Computed values

Bi2CN2O2 in P-3m1, +2.4% (10-10) biaxial strain by DFT-PBEsol => calculated band gap 1.93 eV
Ni2SbSn in P-6m2, +1.5% (11-20) biaxial strain by DFT-PBEsol => calculated band gap 0.00 eV
Br4Rb2S in I4/mmm, under +3% shear between [100] and [001] by DFT-PBEsol => calculated band gap 1.81 eV
luzonite AsCu3S4, at 1.5 GPa by v2-sregTM (remark: doubtful: the gap is so narrow that the bands may be crossed or inverted) => calculated band gap 0.03 eV; vs experimental value: AsCu3S4 (I-42m) at ambient pressure: band gap = 1.2 eV
AlGe3Ni4Y2 in P-4m2 by r²SCAN+rVV10 => calculated band gap 0.00 eV
NPdV3 in Pm-3m by DFT (LDA) => calculated band gap 0.00 eV
C16Co2F24Se8 in P-1, keeping the C16Co2F24S8 lattice by DFT-HSE06 (remark: doubtful: the run may have ended in a false, metastable or unconverged electronic or spin state) => calculated band gap 1.01 eV
Fe2AlB2 in Cmmm, +2.4% uniaxial strain along [100] by PBEsol+DMFT => calculated band gap 0.00 eV; vs experimental value: unstrained Fe2AlB2 (Cmmm): band gap = 0 eV (metallic, no gap)
IrSb2 in Fm-3m by rev-vdW-DF2 => calculated band gap 0.00 eV; vs experimental value: IrSb2 (P21/c): band gap = 0.98 eV (polycrystal, from high-temperature transport measurements)
ordered Mg0.25Hg0.75S0.25Te0.75 in Amm2 by HSEsol => calculated band gap 0.17 eV
IrNi3Si4Zr2 in P-4m2, +1% (001) biaxial strain by DFT-r2SCAN => calculated band gap 0.00 eV
Fe2GeMnSi in P2/m by DFT-r2SCAN => calculated band gap 0.00 eV